Simulation summary

NiSbTi (space group No. 129); SevenNet-l3i5 (machine-learned potential); C44 26.24 GPa; VRH Poisson's ratio 0.373; polycrystalline P-wave velocity 4.702 km/s; polycrystalline transverse sound velocity 2.116 km/s; elastic-constant Debye temperature T_D 278.6 K
anatase TiO2 (space group I41/amd); DFT (LDA); average volume per atom 11 Å³/atom [observed: volume 11.35 Å³/atom (298 K, diffraction)]
LiVF6 (space group C2/m), -1.2% uniaxial strain along [001]; v2-sregTM; calculated E_g 3.2 eV
AuBr3FKRb (space group No. 6); hybrid DFT (HSE06) (remark: without LO-TO splitting); top zone-centre optical mode 279 cm-1
RhZr3 (space group No. 223); hybrid DFT (HSE06); formation energy per atom -0.3 eV/atom
Cd2GeSb4Si (space group No. 82); DFT-PBEsol (remark: without LO-TO splitting); top zone-centre optical mode 322 cm-1
BaGa2Mg4Pb (space group No. 123); DFT (r2SCAN); average volume per atom 26 Å³/atom
IrO4Pd (space group No. 65), +2.25% biaxial strain in the (001) plane, other dimensions held; DFT (r2SCAN); magnetic moment per atom 0.2 μB/atom
KOTl (space group No. 166); rev-vdW-DF2; effective mass of electrons 0.30 m_e
Au2AgCu (space group Cmmm); DFT (r2SCAN); total EPC strength λ 0.252; mean free path of electrons at 300 K 25.16 nm
Ag2CuZr (space group No. 139); SevenNet-l3i5 (machine-learned potential); average volume per atom 18 Å³/atom
B3 beryllium selenide, +3% biaxial strain in the (001) plane; DFT-PBEsol; lowest zone-center optical phonon frequency (negative if imaginary) 482.1 cm-1; mean κ_lat (T = 300 K) 89.93 W/mK; phonon thermal conductivity κ_ph in the plane normal to c at 300 K 91.47 W/mK; phonon thermal conductivity along the c-axis at 300 K 86.87 W/mK; mean κ_lat of the monoisotopic crystal at T = 300 K 202.8 W/mK
ordered Zr4Al0.5In0.5 (space group No. 83); hybrid DFT (HSE06) (remark: without LO-TO splitting); top zone-centre optical mode 298 cm-1
Cs2SnTe4Zn2 (space group No. 12); DFT (r2SCAN) (remark: doubtful); effective mass of electrons 0.35 m_e
Mg2GeSiN4 (space group I-4); DD-r²SCANH; calculated E_g 5.7 eV
AgBaGa3 (space group No. 119); DFT-PBEsol; average DOS within approximately ±0.2 eV of the Fermi level 0.446 states/eV per atom; polycrystalline shear modulus in the Voigt-Reuss-Hill approximation 29.43 GPa; Young's modulus (Voigt–Reuss–Hill average) 75.29 GPa; C11 96.84 GPa; C12 23.93 GPa; C13 46.08 GPa
C2Nb2SiW (space group No. 194); PET-OMat-S (machine-learned potential); formation energy per atom -0.3 eV/atom
AlKSeTe (space group No. 24), +3.6% uniaxial strain along [010], other dimensions held; DFT (r2SCAN); calculated minimum direct band gap 2.924 eV
rocksalt zirconium(III) nitride (space group No. 225); hybrid DFT (HSE06); average DOS within approximately ±0.2 eV of the Fermi level 0.283 states/eV per atom; Fermi velocity averaged over the Fermi surface 11.88 10⁵ m/s
Ca2F2GeTe2 (space group No. 115); PET-MAD-S 1.6 (machine-learned potential) (remark: doubtful: the cell is unstable against strain in DFT); C11 86.59 GPa; C12 22.36 GPa; C13 34.67 GPa; C33 81.52 GPa; C44 -379.7 GPa
GaMg3N (space group No. 221); hybrid DFT (HSE06); average DOS within approximately ±0.2 eV of the Fermi level 0.224 states/eV per atom
C3GeSi3Sn (space group No. 8), +1% biaxial strain in the (010) plane, other dimensions held; TASK; calculated minimum direct band gap 0.609 eV
CaMn2P2 (space group P-3m1), +1.5% uniaxial strain along [0001], other dimensions held; DFT (r2SCAN) (remark: without LO-TO splitting); top zone-centre optical mode 349 cm-1
Au4CdSc (space group No. 216); MACE-MPA-0 (machine-learned potential); formation energy per atom -0.3 eV/atom